{"compound": "wolframite-type gallium niobate", "method": "r2SCAN", "density [g/cm³]": 5.915, "mean distance to the nearest neighbour [Å]": 1.917, "lattice constant a [Å]": 4.612, "lattice constant b [Å]": 5.575, "lattice constant c [Å]": 4.950, "β of the conventional cell [°]": 90.89}
{"compound": "cubic hafnium(IV) nitride", "space_group": "I4̄3d, no. 220", "system": "under uniaxial strain of -3% in the [110] direction", "method": "PBEsol", "remark": "without LO-TO splitting", "highest zone-center phonon [cm⁻¹]": 692}
{"compound": "cubic Mg₂Sr", "space_group": "Fd3̄m, no. 227", "method": "PBEsol", "remark": "doubtful", "density of states within about 0.2 eV of the Fermi level [states/eV per atom]": 0.806}
{"compound": "trigonal In₂Ga₂As₃Sb", "space_group": "P3m1, no. 156", "method": "GAM", "volume [Å³ per atom]": 29.7}
{"compound": "h-boron nitride", "method": "rVV10", "lowest optical phonon at the zone centre (negative if imaginary) [cm⁻¹]": 46.86, "mean lattice thermal conductivity at 300 K [W/(m K)]": 220.2, "lattice thermal conductivity across the c axis at 300 K [W/(m K)]": 327.3, "lattice thermal conductivity along the c axis at 300 K [W/(m K)]": 6.067, "mean lattice thermal conductivity at 300 K with a single isotope of each element [W/(m K)]": 269.1, "experimental value": "thermal conductivity 60 W/(m K) (hexagonal, ceramic), thermal conductivity 400 W/(m K) (hexagonal, in the basal plane), thermal conductivity 3 W/(m K) (hexagonal, along c, approximate value)"}
{"compound": "hexagonal MgMoN₂", "space_group": "P6₃/mmc, no. 194", "system": "under uniaxial strain of -0.8% in the [112̄0] direction", "method": "DD-r2SCANH", "computed smallest direct gap [eV]": 2.226}
{"compound": "tetragonal MgZn₂O₃", "space_group": "P4̄m2, no. 115", "method": "HSE06", "computed smallest direct gap [eV]": 2.963, "experimental value": "MgZn2O3 (alloy, P63mc): band gap 3.99 eV (film, optical transmission)"}
{"compound": "rhombohedral Mg₅SSeTe₃", "space_group": "R3m, no. 160", "system": "under uniaxial strain of +0.8% in the [0001] direction", "method": "RS-DDH+SOC", "computed band gap [eV]": 2.65}
{"compound": "Ti2W5", "space_group": "R-3m", "method": "EAM (force field)", "elastic constant C44 [GPa]": 101.3, "Poisson's ratio (Hill average)": 0.281, "longitudinal speed of sound in a polycrystal [km/s]": 5.031, "transverse speed of sound in a polycrystal [km/s]": 2.778, "elastic Debye temperature [K]": 362.4}
{"compound": "tetragonal PtAu₂Zn₃", "space_group": "P4/mmm, no. 123", "system": "cell parameters taken from NiAu₂Zn₃", "method": "r2SCAN", "computed band gap [eV]": 0.00}
{"compound": "cubic Ba₂IrNiO₆", "space_group": "Fm3̄m, no. 225", "system": "under biaxial strain of +3% in the (001) plane, other dimensions fixed", "method": "HSE06", "remark": "doubtful: two programs disagree under PBEsol", "shortest distance from O to its first shell of neighbours [Å]": 1.931, "longest distance from O to its first shell of neighbours [Å]": 2.192}
{"compound": "hexagonal ScN (scandium mononitride)", "space_group": "P6̄m2, no. 187", "method": "HSE06", "computed band gap [eV]": 0.89, "experimental value": "ScN (Fm-3m): band gap 0.9 eV"}
{"compound": "tetragonal IrRh₂Al₃", "space_group": "P4/mmm, no. 123", "method": "HSE06", "volume [Å³ per atom]": 13.1}
{"compound": "tetragonal ordered In₀.₆Al₀.₄P", "space_group": "I4̄m2, no. 119", "method": "PBEsol+D3", "hole mass (harmonic mean over directions) [m_e]": 0.231}
{"compound": "triclinic Mg₂SiGePSb₃", "space_group": "P1, no. 1", "method": "HSEsol", "hole mass (harmonic mean over directions) [m_e]": 0.217}
{"compound": "BiSb3S4Br4", "space_group": "P1", "method": "HSE06+D3(BJ)", "formation energy [eV per atom]": -0.65}